Computed values

AlPt<sub>2</sub>Te<sub>6</sub> (P-31m) / r²SCAN+D4 / net spin moment 0.0 μB/atom
(100) MgY<sub>2</sub>Se<sub>4</sub> surface (Fd-3m) / r²SCAN / surface energy γ 0.5 J/m²
beta-VAgO<sub>3</sub> (Cm), start: HSE06 / GW (G₀W₀@HSE06) / computed energy gap 3.0 eV
Cr4RhSn3(PO4)8 (Cm) / r²SCAN+U / mass per unit volume 4.20 g/cm³ / energy above the convex hull of competing phases 117 meV/atom / density of states at the Fermi level 0.17 per eV per atom
Sc5PS4 (Immm) / r²SCAN+rVV10 / cell volume per atom 18 Å³/atom
(110) Co<sub>7</sub>Hf<sub>4</sub>Ge<sub>6</sub> surface (Im-3m) / r²SCAN (remark: on the Hf2CoGe2 side of (110), with the saddle 0.57 eV below the gas) / dissociative adsorption barrier of gas-phase NH<sub>3</sub> (r2SCAN) 0.00 eV
Tb<sub>2</sub>SbSe (Pmmn) / r²SCAN+rVV10 / ΔE<sub>f</sub> -1.8 eV atom⁻¹
VCu<sub>3</sub>Te<sub>3</sub>Se (R3m) / r²SCAN+rVV10 / cell volume per atom 24 Å³/atom
Ag<sub>3</sub>In<sub>2</sub>P<sub>3</sub>O<sub>12</sub> (C2/c) / r²SCAN+rVV10 / mass per unit volume 5.74 g/cm³ / energy above the convex hull of competing phases -5 meV/atom / cohesive energy 4.87 eV atom⁻¹
Li2ZnSnS4 (Pc), start: r²SCAN / GW (G₀W₀@r²SCAN) / computed energy gap 4.0 eV [experiment: band gap = 2.87 eV (powder, diffuse reflectance)]
zircon-type YAsO4 (I41/amd) / G₀W₀@r²SCAN, before the exciton / computed G₀W₀ quasiparticle gap (excitonic effects neglected) 7.27 eV
(010) NiTaB surface (Cmcm), no spin / r²SCAN+rVV10 / E<sub>vac</sub> − E<sub>F</sub> 5.2 eV
half-Heusler ZnNiSb, interstitial nitrogen atom (N<sub>i</sub>) / r²SCAN / V(host + one N atom) − V(host) 14.2 Å³ / change in the cell's net magnetic moment due to a single nitrogen interstitial 0.00 μB
AgMn<sub>8</sub>Sr<sub>8</sub>Na<sub>7</sub>H<sub>48</sub> (Cm) / r²SCAN (remark: the magnetic order is undecided) / net spin moment 0.2 μB/atom
Cr2GaC MAX phase (P63/mmc) / GGA-PBEsol / mass per unit volume 7.17 g/cm³ / energy above the convex hull of competing phases -17 meV/atom / density of states at the Fermi level 0.74 per eV per atom [experiment: density = 6.81 g/cm³ (theoretical density from lattice parameters)]
ErNi4Ge (erbium nickel germanide) (Cmmm, no. 65) / r²SCAN / ΔE<sub>f</sub> -0.5 eV atom⁻¹